Simulation summary

According to r²SCAN, BaCaAg4 in P6/mmm has an atomic volume of 26.4 Å³ per atom. At the r²SCAN level, Sc2Pt2SnTe in I-42d shows an atomic volume of 21.6 Å³ per atom. According to r2SCAN+rVV10, SrPtH4 in Immm has an atomic volume of 12.1 Å³ per atom. At the r²SCAN level, HoTm6S8 in Fm-3m shows an atomic volume of 21.0 Å³ per atom. At the r²SCAN level, ZnIn2SiAs4 in I-42m shows an atomic volume of 24.8 Å³ per atom. At the HSE06+D3 level, CdCl2 in P-3m1 shows an atomic volume of 24.3 Å³ per atom. When CdCl2 (R-3m) is measured, the volume is 24.94 Å³/atom (diffraction). According to r²SCAN, La3Ga5O12 in Ia-3d has an atomic volume of 12.7 Å³ per atom. At the r2SCAN+rVV10 level, NaBi3S4 in C2/m shows an atomic volume of 24.3 Å³ per atom. According to HSE, Hf11Zr7N24 in Amm2 has an atomic volume of 11.9 Å³ per atom. At the r²SCAN level, CuAuSiTe3 in Cm shows an atomic volume of 27.7 Å³ per atom. According to r2SCAN+D4, tetragonal AgI in P4/nmm has an atomic volume of 31.8 Å³ per atom. In experiments on AgI (P6mm), the volume is 34.45 Å³/atom (diffraction). At the r2SCAN+rVV10 level, K2PrSbS4 in C2 shows an atomic volume of 27.2 Å³ per atom. According to r2SCAN+rVV10, BaSrMg2Zn2P4 in P21/m has an atomic volume of 22.5 Å³ per atom. According to r2SCAN+rVV10, MgTe in Fm-3m has an atomic volume of 26.0 Å³ per atom. Experimentally, MgTe (P63mc) has a volume of 33.00 Å³/atom (diffraction). According to r²SCAN, InBr3 in P-3 has an atomic volume of 31.5 Å³ per atom. Experimentally, InBr3 (C2/m) has a volume of 30.33 Å³/atom (diffraction). At the r²SCAN level, LaTmSc2O6 in Pmc21 shows an atomic volume of 12.6 Å³ per atom.